Computed values

WAs2 in C2/m, -1.2% biaxial strain in the (010) plane | LDA | theoretical E_gap 0.00 eV
CdTlPSe in R3m, on the lattice of CdInPSe | r²SCAN | avg. NN distance rNN 2.564 Å | mean bond length between the Tl site and its 4 nearest neighbours 2.602 Å
Al2GaPO7 in Cm | r²SCAN | V/N 10.4 Å3/atom
In4AlAs4Sb in R3m, +2.25% shear strain between [1-100] and [11-20] | N12 | E_strain 1.388 meV per atom | shear stress 0.711 GPa
InGaNSb in P21/m | HSE | density of states within about 0.2 eV of the Fermi energy 0.198 states/eV per atom
CsMgTlF4 in I4mm | HSE | lowest Γ-point phonon frequency excluding acoustic modes (imaginary reported as negative) 35.97 cm⁻¹
GaAl2N3 in P3m1, at 3 GPa | r2SCAN0 | theoretical direct gap Eg,dir 5.526 eV [experimental value: GaAl2N3 (alloy, P63mc): band gap = 4.87 eV (film, optical transmittance and reflectance)]
HfNi6Al in P-6m2 | r²SCAN | theoretical E_gap 0.00 eV
Ga2Si2O7 in C2/m | HSE | V/N 10.4 Å3/atom
CsRbTe in F-43m | LDA | mh* (harmonic average over directions) 1.997 m_0 | Hill-averaged shear modulus GH 5.07 GPa | polycrystalline Young's modulus (Hill) 13.81 GPa | second-order elastic constant C11 25.19 GPa | second-order elastic constant C12 12.46 GPa
KNaHfF6 in P312 | r2SCAN+SOC | enthalpy of formation -3.65 eV/atom
HfNb3AuIn in P1 | HSE | theoretical E_gap 0.00 eV
Ra3SrSe4 in Cmmm | GGA-PBEsol (remark: without LO-TO splitting) | highest phonon wavenumber at q = 0 (without LO–TO splitting) 141 cm⁻¹
La2PtNiB2N2 in P-4m2 | HSE | V/N 13.6 Å3/atom
TiNbNi in Fmmm | GGA-PBEsol | lowest Γ-point phonon frequency excluding acoustic modes (imaginary reported as negative) 121.8 cm⁻¹ | electron-phonon coupling constant λ 0.560 | electronic mean free path at T = 300 K 2.148 nm
In3AsSb2 in P-4m2 | OFR2 | enthalpy of formation -0.21 eV/atom